HoTiGe [P4/nmm, tetragonal] by SevenNet-0 (machine-learned potential) → atomic volume 20.9 Å³/atom; vs observed: volume = 20.34 Å³/atom (diffraction)
Ca₄LaLuGe₂N₂ [P4/mmm, tetragonal], 1 + 1 superlattice by BLYP → atomic volume 22.9 Å³/atom
BaSrMg₂Co₂Ga₄ [P4/mmm, tetragonal], 2 + 2 superlattice by MACE-MPA-0 (machine-learned potential) → atomic volume 21.9 Å³/atom
BaSrSb₄ [Pm, monoclinic], 1 + 1 superlattice by GGA-PBEsol → atomic volume 32.2 Å³/atom
Co₃Ni [P4/mmm, tetragonal] by MACE-MPA-0 (machine-learned potential) → atomic volume 10.9 Å³/atom
BaCaAg4 [Pmmm], 1 + 1 superlattice by GGA-PBEsol → atomic volume 25.4 Å³/atom
purple plague (AuAl₂) [Fm3̄m, cubic] by SevenNet-0 (machine-learned potential) → atomic volume 18.6 Å³/atom; vs observed: volume = 18.00 Å³/atom (diffraction)
ErPdAsP [P4/nmm, tetragonal] by PBEsol+U (remark: doubtful: the run may have ended in a false, metastable or unconverged electronic or spin state) → atomic volume 18.6 Å³/atom
Ti₆GeSb [C2/m, monoclinic], 2 + 2 superlattice by GGA-PBEsol → atomic volume 16.3 Å³/atom
V₄Pt [R3̄m, rhombohedral] by GGA-PBEsol → atomic volume 13.3 Å³/atom
KZrO₃ [C2/m, monoclinic] by HSE06 → atomic volume 14.5 Å³/atom
NbPd₂ [Immm, orthorhombic] by GGA-PBEsol → atomic volume 15.2 Å³/atom